Q: What does r²SCAN give for ZnAu3 (Pm-3m, No. 221) (remark: doubtful)?
A: The mean atomic volume is 17 Å³ per atom.
Experimentally, ZnAu3 (Cmce) has a volume of 16.26 Å³/atom (diffraction).

Q: What does SG4 give for Zr6Sn2O (Fm-3m)?
A: The mean atomic volume is 20 Å³ per atom.

Q: What does MACE-MPA-0 (machine-learned potential) give for TaPO5 (P4/nmm, No. 129)?
A: The mean atomic volume is 12 Å³ per atom.
When TaPO5 (P21/c) is measured, the volume is 14.08 Å³/atom (diffraction).

Q: What does r²SCAN give for CsRbLiAlH6 (P3m1, No. 156)?
A: The mean atomic volume is 15 Å³ per atom.

Q: What does N12 give for Sn4HgPbS2Te4 (Cm, No. 8)?
A: The mean atomic volume is 31 Å³ per atom.

Q: What does HSEsol give for SnB2TiS6 (R-3, No. 148) (ε_biax = +1% in the (0001) plane)?
A: The mean atomic volume is 20 Å³ per atom.

Q: What does SOGGA give for Ta3ZrC4 (Pmmm, No. 47)?
A: The mean atomic volume is 11 Å³ per atom.

Task: estimate the r2SCAN+D3(BJ) result for chalcopyrite-type CuPN2 (ε_biax = -0.8% in the (110) plane).
Answer: mean atomic volume 9 Å³ per atom

Q: What does SOGGA give for Co4NbV3 (I4/mmm)?
A: The mean atomic volume is 12 Å³ per atom.

Task: estimate the rVV10 result for TlInF2 (Imma, No. 74).
Answer: mean atomic volume 21 Å³ per atom

Q: What does r²SCAN give for Y6C3Se2S (C2/m)?
A: The mean atomic volume is 20 Å³ per atom.

Task: estimate the r²SCAN result for ordered In0.75Al0.25Sb (Amm2, No. 38).
Answer: mean atomic volume 34 Å³ per atom

Task: estimate the HSE12s+SOC result for Ti2SbS (R3m, No. 160).
Answer: mean atomic volume 17 Å³ per atom

Task: estimate the PBEsol result for ordered Mg0.75Zn0.25O (P-6m2, No. 187) (under 3 GPa).
Answer: mean atomic volume 11 Å³ per atom

Q: What does r²SCAN give for CuIn4Sb4S (R3m)?
A: The mean atomic volume is 32 Å³ per atom.

Task: estimate the PET-MAD-S 1.6 (machine-learned potential) result for ScInW2O8 (P-3m1, No. 164).
Answer: mean atomic volume 18 Å³ per atom

Q: What does PBEsol give for V3CrW2 (Amm2)?
A: The mean atomic volume is 13 Å³ per atom.

Task: estimate the AM05 result for Cu2CdTiS4 (I-42m).
Answer: mean atomic volume 20 Å³ per atom

Task: estimate the r²SCAN result for SrPt3O6 (Cmmm, No. 65).
Answer: mean atomic volume 12 Å³ per atom

Task: estimate the LDA result for Tl2ZrBr6 (R-3, No. 148).
Answer: mean atomic volume 30 Å³ per atom

Q: What does r²SCAN give for rhombohedral Ni3C (-1% uniaxial strain parallel to [11-20])?
A: The mean atomic volume is 10 Å³ per atom.

Task: estimate the HISS result for Co2FeGa (P4/mmm, No. 123).
Answer: mean atomic volume 12 Å³ per atom
As measured, Co2FeGa (Fm-3m) has a volume of 11.80 Å³/atom (diffraction).

Task: estimate the vdW-DF-C09 result for Mg2NiCu (Fm-3m).
Answer: mean atomic volume 14 Å³ per atom

Task: estimate the MACE-MPA-0 (machine-learned potential) result for Y3PdLiAg (I4/mmm, No. 139).
Answer: mean atomic volume 24 Å³ per atom